formula, symmetry, case, experiment, method, result
VSi3C4, P3m1, "N substituting for C (site 3 of 4), 1 in 16", -, PBEsol, substitutional energy -1.28 eV
YB6, Pm-3m, -, -, PBE, "near-Fermi-level density of states (DOS, window half-width ≈ 0.4 eV) 0.119 states/eV per atom"
TaMoS₄, No. 187, -, -, PBE, "near-Fermi-level density of states (DOS, window half-width ≈ 0.4 eV) 0.329 states/eV per atom"
wurtzite cadmium(II) telluride, No. 186, -, "CdTe (P63mc): band gap 1.47 eV (film, UV-Vis absorption)", GLLB-SC, calculated lowest direct bandgap 1.270 eV